First-principles data

In3PAsBi (Imm2)
functional: PET-MAD-S 1.6 (machine-learned potential)
remark: without LO-TO splitting
top zone-centre optical mode: 285 cm⁻¹

CaTiN2 (Pmmn, no. 59)
functional: r2SCAN
formation energy per atom: -1.7 eV per atom

ordered Sn0.25Si0.75 (Pmm2, no. 25)
functional: PET-MAD-S 1.6 (machine-learned potential)
V/N: 23 Å3/atom

alpha-GaTe
functional: LDA
theoretical direct band gap: 0.679 eV
experiment: band gap = 1.66 eV (layered, 300 K)

Rb2SrSnTe4 (I-42m, no. 121)
functional: HSE06
formation energy per atom: -1.1 eV per atom

CsBrF6 (R-3m, no. 166), +2.25% biaxial strain parallel to (11-20), zero out-of-plane strain
functional: HSE06
theoretical direct band gap: 5.355 eV

CdZn2SeTe2 (Imm2)
functional: HSE06
V/N: 29 Å3/atom

YScZn4 (C2/m, no. 12), in the YScAg4 lattice
functional: PBEsol
remark: without LO-TO splitting
top zone-centre optical mode: 209 cm⁻¹

TaPt6Si4 (P-6m2)
functional: PET-OMat-S (machine-learned potential)
lowest zone-center optical phonon frequency (negative if imaginary): 43.51 cm⁻¹

Cd3Au3Ag2 (C2/m, no. 12)
functional: PBEsol
formation energy per atom: -0.1 eV per atom

Sc3Al2AgSe8 (R3m, no. 160)
functional: LDA
remark: doubtful: it includes the strain energy of another functional's geometry
formation energy per atom: -1.2 eV per atom

2H-WTe2 (P6_3/mmc, no. 194), +2.4% (0001) biaxial strain
functional: HSE06
theoretical energy band gap: 0.9 eV
experiment: WTe2 (1T' monolayer, Pmn21): band gap = 0.06 eV (monolayer, film, ARPES)